DFT results

At the LDA level, Cd3HgTe4 (R3m) (at 1 GPa) (remark: doubtful: the result may owe much to the strain of another method's geometry) shows a calculated band gap of 0.00 eV. In experiments on Cd0.75Hg0.25Te (alloy, F-43m), the optical gap is 1.15 eV (film, electrodeposited as x = 0.72, annealed at 300 C with Hg loss, optical absorption). At the DD-r2SCANH level, Na2PtI2Br4 (P-1) shows a calculated band gap of 2.53 eV. According to HSE06, Nb2VRh (P4/mmm) (+4.5% biaxial strain in the (001) plane, other dimensions held) has a calculated band gap of 0.00 eV. At the mBJ level, KHg2GaTe4 (I-42m) shows a calculated band gap of 0.00 eV. According to HSE06, HfNi2Si2 (I4/mmm) (-1% uniaxial strain along [001]) has a calculated band gap of 0.00 eV. At the r2SCAN+rVV10 level, orthorhombic CaTiO3 (Pnma) shows a calculated band gap of 2.83 eV. In experiments on CaTiO3 (Pnma), the band gap is 3.4 eV (single crystal). At the HSE06 level, RhPt2Zn (Cmmm) shows a calculated band gap of 0.00 eV. At the HSE06 level, Cd4SeS2Te (Pm) shows a calculated band gap of 1.31 eV.